DFT results

InNi3Sc4 (space group R-3m) by PET-OMat-S (machine-learned potential) → bulk modulus 94 GPa
ZrSc8N6 (space group R-3), at 3 GPa by PBEsol → volume 13.6 Å³/atom
Cd3Ir2Sc3 (space group P-62m) by MACE-MPA-0 (machine-learned potential) → lowest optical phonon at the zone centre (negative if imaginary) 65.13 cm⁻¹
MgLaNi2Sb2 (space group P-3m1), on the lattice of MgLaNi2As2 by SCAN → density of states within about 0.2 eV of the Fermi level 0.442 states/eV per atom
ZnSiO3 (space group R32), under biaxial strain of -1% in the (0001) plane by PBEsol+D3 → mean electron mass 0.32 m_e
PtRaCl6 (space group R-3m) by BEEF-vdW (remark: doubtful) → mean electron mass 0.71 m_e
Ni3Ag2PtCu9 (space group Cm) by PBEsol → density 10.47 g/cm³, mean distance to the nearest neighbour 2.503 Å, lattice constant a 4.534 Å, lattice constant b 7.858 Å, lattice constant c 10.43 Å, β of the conventional cell 98.29 °
stannite SnCdCu2Se4 (space group I-42m) by HSE06 → calculated band gap 0.63 eV; vs measured: band gap = 0.94 eV (stannite, 300 K, direct, average or recommended value)
Pt5V3 (space group P4/mmm) by r2SCAN+rVV10 → density of states within about 0.2 eV of the Fermi level 0.720 states/eV per atom
SnPd4In (space group Cmmm) by r2SCAN → density of states within about 0.2 eV of the Fermi level 0.370 states/eV per atom
MgCdZn5O7 (space group R3m), at 10 GPa by r2SCAN → volume 11.7 Å³/atom
Al5AgCu4 (space group P4/mmm), +2.4% [110] uniaxial strain by HSEsol → calculated band gap 0.00 eV
Sn4CuAuNi2 (space group P312) by r2SCAN → energy of formation -0.14 eV/atom
Si4CGe3 (space group P3m1) by SevenNet-l3i5 (machine-learned potential) → elastic constant C44 31.03 GPa, Poisson's ratio (Hill average) 0.329, Vickers hardness (empirical estimate) 4.178 GPa, longitudinal speed of sound in a polycrystal 5.380 km/s, transverse speed of sound in a polycrystal 2.715 km/s, elastic Debye temperature 340.1 K
BiLaSrBaO6 (space group Cm) by HSE06 → energy of formation -2.44 eV/atom
AgAuCl4 (space group C2/m) by PBEsol+D3(BJ) → calculated smallest direct gap 0.879 eV
CoGe2 (space group I4/mcm) by WC → energy of formation -0.17 eV/atom
Ge4SeTe3 (space group Pm), -0.8% uniaxial strain along [100] by LDA → calculated smallest direct gap 0.257 eV
CrAs3Se6S2 (space group C2/m) by rev-vdW-DF2 → net moment 0.12 μB/atom
CS2 (space group Pbcn) by SevenNet-0+D3(BJ) (machine-learned potential) (remark: doubtful: it relaxed to a cell whose proportions differ from the given one's by over 8%) → energy of formation 0.21 eV/atom
Pb3SiO (space group Pm-3m) by revTPSS → volume 24.1 Å³/atom
ScNbO4 (space group Cmmm), -0.8% uniaxial strain along [100] by evGW0@r2SCAN → calculated smallest direct gap 3.966 eV; vs measured: ScNbO4 (P2/c): optical gap = 4.8 eV (from a fit with excitons, not a Tauc plot, at room temperature, by diffuse reflectance, on a powder)
ZnAg2SiS2Te2 (space group C2) by PBEsol → volume 24.0 Å³/atom
rutile SnO2 (space group P42/mnm) by evGW0@r2SCAN → calculated smallest direct gap 3.273 eV; vs measured: band gap = 3.7 eV (n-type)